filled skutterudite CeFe4P12 [Im-3] was studied in PET-OMat-S (machine-learned potential), where its enthalpy of formation equals -0.66 eV atom⁻¹.
Within GGA-PBEsol, Ni3Sn2Sb2 [C2/m] (biaxially strained by -1% in the (100) plane) is found to have a first-shell Sb bond distance (max.) of 2.740 Å and a lattice strain Δd/d0 of the (100) planes of 1.104 %.
germanium monoxide [Cmce] was studied in rev-vdW-DF2, where its calculated band-gap energy equals 1.81 eV.
GaBN2 [R3m] was studied in HSE03, where its calculated lowest direct band-gap energy E_dir equals 4.499 eV.
Within GGA-PBEsol, InGa4AlN6 [R3] is found to have an enthalpy of formation of -0.61 eV atom⁻¹.
Within GGA-PBEsol, tetragonal barium peroxide [I4/mmm] (uniaxial [110] strain of +3%) is found to have an elastic strain energy of 5.376 meV atom⁻¹ and a uniaxial stress (+ tensile, − compressive) of 3.479 GPa.
Within GGA-PBE, 19H-silicon carbide (biaxially strained by +2.4% in the (0001) plane) is found to have a mean atomic volume of 11.0 Å^3/atom. In experiments on unstrained SiC (P3m1), the volume is 10.34 Å³/atom (diffraction).
NbW2Ta [P2/m] (biaxially strained by -2.4% in the (001) plane) was studied in revPBE+SOC, where its calculated band-gap energy equals 0.00 eV.